Simulation summary

Q: What does r2SCAN+rVV10+SOC give for Tl3InP2Sb2 in C2 (remark: doubtful: so small a gap may close between the k-points)?
A: The computed band gap Eg is 0.0 eV.

Task: estimate the r2SCAN result for orthorhombic Ta₅Ru in Cmmm (under uniaxial strain of +4.5% in the [100] direction, other dimensions fixed).
Answer: density of states N(E) averaged over approximately EF ± 0.2 eV 0.774 states/eV per atom, E(ε) − E(0) 32.51 meV per atom and uniaxial tensile stress (negative in compression) 12.99 GPa

Task: estimate the PET-OMAD-S (machine-learned potential) result for orthorhombic SrAgIn in Imm2.
Answer: minimum optical phonon frequency ω_min at the Γ point (imaginary modes negative) 58.75 1/cm

Q: What does PET-OMat-S (machine-learned potential) give for L12 Fe3Ga in Pm-3m (-2% biaxial strain in the (001) plane) (remark: without LO-TO splitting)?
A: The highest phonon wavenumber at q = 0 (without LO–TO splitting) is 290 1/cm.

Q: What does PET-OMAD-S (machine-learned potential) give for tetragonal NaKS in P4/nmm (remark: without LO-TO splitting)?
A: The highest phonon wavenumber at q = 0 (without LO–TO splitting) is 252 1/cm.

Q: What does LDA give for rhombohedral In₅As₄Sb in R3m?
A: The cell volume per atom is 29 Å3/atom.

Q: What does PET-OMAD-S (machine-learned potential) give for tetragonal MgBePb₂P₄ in I-4?
A: The bulk modulus K is 59 GPa.

Task: estimate the r2SCAN result for orthorhombic In₂TaAsO₈ in Cmmm.
Answer: computed Eg (direct) 1.649 eV

Task: estimate the LDA result for B19 MoRh (shear strain of +4.5% between the [100] and [001] directions).
Answer: density of states N(E) averaged over approximately EF ± 0.2 eV 0.745 states/eV per atom, average band velocity magnitude at EF 4.927 10⁵ m/s, E(ε) − E(0) 12.73 meV per atom and shear component of the stress tensor 6.343 GPa

In experiments on ScCu2In (Fm-3m), the volume is 16.09 Å³/atom (diffraction).
Task: estimate the MS-PBEl result for L21 ScCu₂In.
Answer: cell volume per atom 16 Å3/atom

Task: estimate the r2SCAN result for orthorhombic Ta₆Cu₃Ag in Amm2.
Answer: cell volume per atom 16 Å3/atom

Q: What does HSE06 give for trigonal Mg₅ZnSe₂Te₄ in P3m1?
A: The conduction-band effective mass is 0.18 mₑ.